Calculated properties

BaTiO3 in Amm2 (-0.8% biaxial strain in the (001) plane) was studied in rigid-ion Morse (force field) (remark: doubtful), where its atomic volume equals 12.7 Å³ per atom. In experiments on unstrained BaTiO3 (Amm2), the volume is 12.85 Å³/atom (diffraction).